ordered Ge0.5Si0.5O2 (#14), +1.2% isotropic strain within the (010) plane
functional: PET-MAD-S 1.6 (machine-learned potential)
strain-induced change in total energy: 3.919 meV/atom
mean biaxial stress (tension positive): 6.102 GPa

β-quartz SiO2
functional: PBE
calculated density: 2.339 g cm⁻³
average nearest-neighbor distance: 1.632 angstrom
unit-cell edge length a: 5.131 angstrom
c lattice constant: 5.613 angstrom
shortest Si–X distance (X any atom): 1.632 angstrom
observed: density 2.53 g/cm³ (β-quartz, high-temperature form), a = 4.999, c = 5.457 Å (high quartz)

LiMn6Ag2F18 (P321)
functional: r2SCAN
net magnetic moment μ: 1.00 μB per atom

AlB3N4 (#44), at p = 4 GPa
functional: r2SCAN+D3(BJ)-ATM
computed E_gap: 2.55 eV

FeAuB8 (#12), lattice parameters set to FeCuB8 values
functional: PBEsol
average nearest-neighbor distance: 1.719 angstrom
average distance from the Au site to its 12 nearest neighbors: 2.296 angstrom

Au2AgSn (P-6m2), -1% biaxial strain in the (0001) plane
functional: PET-OMAD-S (machine-learned potential)
strain-induced change in total energy: 1.208 meV/atom
mean biaxial stress (tension positive): -0.893 GPa

Cd2PbP2 (P-4m2)
functional: PBE
incompressibility: 55 GPa

tetragonal ZrOS (#129), -2% axial strain in the [110] direction
functional: r2SCAN
cell volume per atom: 13.7 Å^3/atom
observed: unstrained ZrOS (P213): volume 15.40 Å³/atom (diffraction)